Within r²SCAN+U, the (01-12) NaBi₂FeO₆ surface [No. 146] (remark: may be polar) is found to have a surface energy of 0.71 J/m2. Within r2SCAN, CsAg3Te3 [C2/m] is found to have an energy of formation of -0.40 eV/atom. Within Boltzmann equation in r²SCAN+U, BiMg₂MnO₆ [No. 1] (remark: without scattering by spins) is found to have a ratio of the best direction's lattice thermal conductivity to the worst's at 300 K by the Boltzmann equation in r2SCAN+U of 1.35, a lattice thermal conductivity in its worst direction at 300 K by the Boltzmann equation in r2SCAN+U of 6.39 W/(m K) and a mean lattice thermal conductivity in r2SCAN+U at 300 K of 7.74 W/(m K). Within r2SCAN, the (11-20) Sr₂Cd₁₅Sn₂ surface [No. 166] is found to have a surface energy of 0.57 J/m2. Zr₅CuPb₃ [No. 193] was studied in PBEsol, where its phonon-limited resistivity at 300 K along the best direction, with spin-orbit coupling equals 38.49 μΩ cm, its ratio of the highest to the lowest resistivity by direction, with spin-orbit coupling equals 5.83, its phonon-limited resistivity at 77 K by Ziman's formula, with spin-orbit coupling equals 16.23 μΩ cm, its rise of the phonon-limited resistivity with temperature at 300 K, with spin-orbit coupling equals 0.351 % per K, its Drude lifetime of the electrons at 300 K, with spin-orbit coupling equals 8.6 fs and its plasma energy in PBEsol, with spin-orbit coupling equals 2.57 eV. InSbTe3 [P2/m] was studied in r²SCAN+rVV10, where its energy of formation equals -0.26 eV/atom. Within r²SCAN+rVV10, the (110) surface of Li3Sn4Se8 [C2/m] is found to have a surface energy of 0.39 J/m2. Within Boltzmann equation in r²SCAN, CoZnGa₂ [No. 136] (temperature: 300) is found to have a mean width of the phonons, as a share of their frequency, in r2SCAN at 300 K of 2.8 % and a share of the lattice thermal conductivity that is tunnelling between modes at 300 K by the Boltzmann equation in r2SCAN of 11.72 %. Within phonons at Γ and the response to a field (r²SCAN+rVV10), MgTeO₄ [No. 14] (temperature: 900, bands: hse06, carriers: holes, doping: 19) is found to have a static permittivity, as AMSET was given it of 10.9 and a polar phonon's effective energy of 74 meV. Ag₂BeSnS₄ [No. 82] (temperature: 300, grain: 20) was studied in r2SCAN, where its lattice thermal conductivity along c at 300 K by the Boltzmann equation in r2SCAN equals 0.77 W/(m K). CaY₂Pd₃Al₃ [No. 38] was studied in r²SCAN+rVV10, where its volume equals 19.8 Å³/atom. Ba₄Ti₃O₁₀ [No. 42] was studied in r2SCAN, where its electronic permittivity equals 4.97, its lowest optical vibration at Γ equals 64 cm⁻¹ and its highest vibration at Γ, with the longitudinal shift equals 679 cm⁻¹. Within r2SCAN, the (01-12) Pr₂SeS₂ surface [No. 164] is found to have a surface energy of 0.56 J/m2. La₃AlO₆ [No. 36] was studied in r2SCAN, where its electronic permittivity equals 3.90. InAlO₃ [No. 194] was studied in strained cells' levels (r²SCAN, without spin-orbit coupling), where its electrons' deformation potential equals 6.6 eV. MgCd3Se4 [P-43m] was studied in Boltzmann equation in r²SCAN+rVV10, where its share of the lattice thermal conductivity that is tunnelling between modes at 300 K by the Boltzmann equation in r2SCAN equals 3.39 %, its ratio of the best direction's lattice thermal conductivity to the worst's at 300 K by the Boltzmann equation in r2SCAN equals 1.00, its lattice thermal conductivity in r2SCAN with dispersion forces at 300 K in the worst direction equals 4.73 W/(m K), its mean width of the phonons, as a share of their frequency, at 300 K by the Boltzmann equation in r2SCAN equals 1.88 % and its mean lattice thermal conductivity at 300 K by the Boltzmann equation in r2SCAN equals 4.73 W/(m K). Within r2SCAN, PaZrTc₂ [No. 225] is found to have a ratio of the second-greatest to the greatest of the three principal plasma energies of 1, a share of sunlight that a flat surface absorbs of 40 %, a transmittance of daylight through a film 200 nm thick of 0.00 %, a plasmonic quality −ε1/ε2 at 555 nm of 0.00, a reflectance at 555 nm of 61 % and a contrast of the reflectance between polarisations at 555 nm of 0 points. TiWZn [No. 129] was studied in r2SCAN, where its shear modulus equals 71 GPa and its Young's modulus equals 185 GPa. Within HSE06, AuGeAs [No. 5] is found to have a calculated band gap of 0.48 eV. Ti₆N [No. 162] was studied in r2SCAN, where its width of the hyperbolic range of photon energy equals 0.00 eV, its chroma C* equals 3, its lightness L* equals 80, its redness a* equals -2, its yellowness b* equals 2 and its least plasma energy over polarisations equals 2.05 eV. Within Boltzmann equation in r²SCAN, ZnBeTe₂ [No. 122] (temperature: 300) is found to have a mean lattice thermal conductivity at 300 K by the Boltzmann equation in r2SCAN of 15.87 W/(m K), a lattice thermal conductivity in r2SCAN at 300 K in the worst direction of 15.05 W/(m K), a ratio of the lattice thermal conductivity in r2SCAN at 300 K in the best direction to that in the worst of 1.08, a mean width of the phonons, as a share of their frequency, in r2SCAN at 300 K of 0.5 % and a share of the lattice thermal conductivity that is tunnelling between modes at 300 K by the Boltzmann equation in r2SCAN of 0.93 %. β-nickel diphosphate was studied in r²SCAN+U, where its bulk modulus equals 150 GPa. In the lab, In2Si2O7 (C2/m) shows a volume of 11.89 Å³/atom (300 K, diffraction). In2Si2O7 [P21/c] was studied in r2SCAN, where its volume equals 11.9 Å³/atom. MgIn2GeN4 [I-42m] was studied in r²SCAN+rVV10, where its energy of formation equals -0.43 eV/atom. When CuTaS3 (Pnma) is measured, the volume is 19.80 Å³/atom (diffraction). CuTaS₃ [No. 62] was studied in HSE06+D3, where its volume equals 18.7 Å³/atom. Zr₅Sb₃S [No. 193] was studied in PBEsol, where its volume equals 20.3 Å³/atom. Within r2SCAN, ZrMnSi2 [Immm] is found to have a bulk modulus of 134 GPa. Within r2SCAN, the (100) surface of KSc2F7 [Cmmm] is found to have a surface energy of 0.38 J/m2. the (001) Ag₂CdSiS₄ surface [No. 121] was studied in r2SCAN (remark: may be polar), where its surface energy equals 1.13 J/m2. Within r²SCAN+U, the (100) LiNiAsO₄ surface [No. 74] is found to have a surface energy of 1.28 J/m2. Lu3GaO6 [R-3] was studied in r2SCAN, where its shear modulus equals 73 GPa and its Young's modulus equals 191 GPa. Al₄B₆O₁₅ [No. 146] was studied in HSE06, where its calculated band gap equals 7.83 eV.